First-principles data

ZrRu3O8 [Immm], on the lattice of TiRu3O8
functional: GGA-PBEsol
computed electronic band gap: 0.00 eV

Al1 Hf4 O2 Zn1 [#187]
functional: HSE
mean density of states in a window of roughly ±0.2 eV centred on E_F: 0.574 states/eV per atom

Hg2 Mg1 Te3 [#119]
functional: SOGGA
elastic stiffness coefficient c33: 49.17 GPa
elastic stiffness coefficient c44: 17.35 GPa
Poisson's ratio (Hill): 0.359
speed of sound (longitudinal, polycrystalline): 2.957 km/s
shear sound speed (polycrystalline): 1.388 km/s
Debye temperature (elastic): 143.9 K

Cd1 Hg1 Te2 [#26]
functional: GGA-PBEsol
enthalpy of formation: -0.25 eV per atom

Au1 Ga1 Sc1 Ti1 [#99]
functional: r²SCAN
in-plane ρλ product: 10.53 10⁻¹⁶ Ω m²
c-axis resistivity–mean free path product: 18.08 10⁻¹⁶ Ω m²

cobalt monoboride (CoB) [#62], +4.5% [001]/[010] shear strain
functional: BEEF-vdW
mean density of states in a window of roughly ±0.2 eV centred on E_F: 0.259 states/eV per atom
E(ε) − E(0): 10.12 meV per atom
τ: 9.221 GPa

HfNbSi2C4 [P3m1]
functional: MACE-MPA-0 (machine-learned potential)
bulk modulus B_0: 154 GPa

P1 Pd1 Ti1 [#189], same cell size and shape as ScPdP
functional: GGA-PBEsol
computed electronic band gap: 0.00 eV

Ba2 In3 Mg1 [#8]
functional: HSE
frequency of the lowest Γ-point optical mode (negative values denote imaginary frequencies): 56.66 cm⁻¹

Rh2CuAl3 [P4/mmm]
functional: r²SCAN
a-axis length: 2.959 Å
c-axis lattice parameter: 8.991 Å
calculated density: 7.391 g cm⁻³
average distance from each atom to its closest neighbor: 2.570 Å
average distance between Rh and its 8 nearest neighbours: 2.577 Å

V2Ir3Mg [P4/mmm]
functional: LAK
mean density of states in a window of roughly ±0.2 eV centred on E_F: 0.841 states/eV per atom

low cristobalite (silicon dioxide)
functional: GGA-PBEsol
remark: without LO-TO splitting
top zone-centre optical mode: 1184 cm⁻¹
experimental value: highest zone-centre phonon = 1196 cm⁻¹ (powder, infrared spectroscopy)

CaGa2O4 [P21]
functional: r²SCAN
directionally averaged hole effective mass (harmonic mean): 1.762 m_e

Al1 Cd1 Na1 S1 Se3 Zn1 [#1]
functional: r²SCAN
calculated density: 4.122 g cm⁻³
average distance from each atom to its closest neighbor: 2.412 Å
a-axis length: 6.103 Å
b: 6.115 Å
c-axis lattice parameter: 6.841 Å
average distance between Cd and its 4 nearest neighbours: 2.654 Å

Cd1 Hg1 Se4 Zn2 [#38]
functional: GGA-PBEsol
Debye temperature (elastic): 206.0 K

hexagonal barium dibromide [#189], +3% axial strain in the [1-100] direction
functional: r²SCAN
remark: without LO-TO splitting
top zone-centre optical mode: 137 cm⁻¹

F6 Sr1 Te1 [#12]
functional: HSE
remark: doubtful
directionally averaged hole effective mass (harmonic mean): 1.232 m_e

Nb1 Ta2 W5 [#115]
functional: PBEsol+SOC
atomic volume: 16.2 A^3/atom

Gd3AlC [Pm-3m], -3.6% biaxial strain in the (001) plane
functional: SevenNet-0 (machine-learned potential)
atomic volume: 22.9 A^3/atom

scheelite yttrium orthoniobate, uniaxially strained by +1.5% along [001], zero transverse strain
functional: MACE-MPA-0 (machine-learned potential)
E(ε) − E(0): 1.646 meV per atom
uniaxial normal stress (compression negative): 2.673 GPa

Ge2 Nb2 Ti1 Y1 [#99]
functional: r²SCAN
calculated density: 6.736 g cm⁻³
average distance from each atom to its closest neighbor: 2.777 Å
a-axis length: 3.893 Å
c-axis lattice parameter: 7.608 Å
average of the 13 shortest interatomic distances from the Ti site: 3.179 Å

Cd5 Hg1 Se4 Te2 [#156]
functional: r²SCAN
calculated density: 5.945 g cm⁻³
average distance from each atom to its closest neighbor: 2.701 Å
a-axis length: 4.445 Å
c-axis lattice parameter: 21.77 Å
average of the 4 shortest interatomic distances from the Hg site: 2.697 Å

Cu1 Mg4 Pt1 [#97]
functional: PET-MAD-S 1.6 (machine-learned potential)
enthalpy of formation: -0.43 eV per atom

Sc2ZnSiO6 [R3]
functional: r²SCAN
calculated density: 4.323 g cm⁻³
average distance from each atom to its closest neighbor: 1.872 Å
a-axis length: 5.119 Å
c-axis lattice parameter: 14.18 Å
average of the 6 shortest interatomic distances from the Si site: 1.816 Å

H1 I2 K1 [#140]
functional: r2SCAN+D3(BJ)-ATM
remark: doubtful: it includes the strain energy of another functional's geometry
enthalpy of formation: -1.04 eV per atom

Ca2 Ru1 [#225]
functional: HSE
atomic volume: 26.9 A^3/atom

Cd3 S2 Se2 Sn1 [#65]
functional: HSE
computed electronic band gap: 0.00 eV

Rb3Cu2I5 [Immm]
functional: GGA-PBEsol
electron effective mass m*: 0.38 m_e

In1 Li1 O6 Si2 [#21]
functional: MACE-MPA-0+D3(BJ) (machine-learned potential)
remark: without LO-TO splitting
top zone-centre optical mode: 1071 cm⁻¹

B6 Nb2 Sc1 [#191]
functional: r²SCAN
resistivity ρ at 300 K: 7.9 μΩ cm

Cr1 V4 W1 [#10]
functional: mBEEF
mean density of states in a window of roughly ±0.4 eV centred on E_F: 1.171 states/eV per atom

Bi3 Br4 Sb1 Te4 [#8]
functional: r2SCAN+D3(BJ)
atomic volume: 35.7 A^3/atom